Simulation summary

## Sr4In5Ge2 in P2/m, monoclinic
r²SCAN results
V/N: 30.7 Å3/atom

## Ca3PdGa3Sn2 in P-62m, hexagonal
r²SCAN results
V/N: 22.7 Å3/atom

## Sr2LuRuO6 in P21/c
r²SCAN results
V/N: 13.3 Å3/atom
measured: volume 13.36 Å³/atom (diffraction)

## Rh7Pt in Fm-3m, cubic
r²SCAN results
V/N: 13.9 Å3/atom

## La2CoPd3As4 in P-4m2, tetragonal
r²SCAN results
V/N: 19.3 Å3/atom

## IrSn3S in C2/c, monoclinic
r²SCAN results
V/N: 23.8 Å3/atom

## Y4CuIn in C2/c, monoclinic
r²SCAN results
V/N: 27.9 Å3/atom

## Sc5Ni4Ir in P4/mmm, tetragonal
r²SCAN results
V/N: 15.8 Å3/atom

## C12H8N4S in C2/c, monoclinic
r2SCAN+rVV10 results
V/N: 9.9 Å3/atom

## Ti6O11(OH)2 in C2/m
r²SCAN results
V/N: 12.1 Å3/atom

## Cu2Ti3Sb(PO4)6 in R3, rhombohedral
r2SCAN+U results
V/N: 12.6 Å3/atom

## Y3In11 in Immm, orthorhombic
r²SCAN results
V/N: 25.9 Å3/atom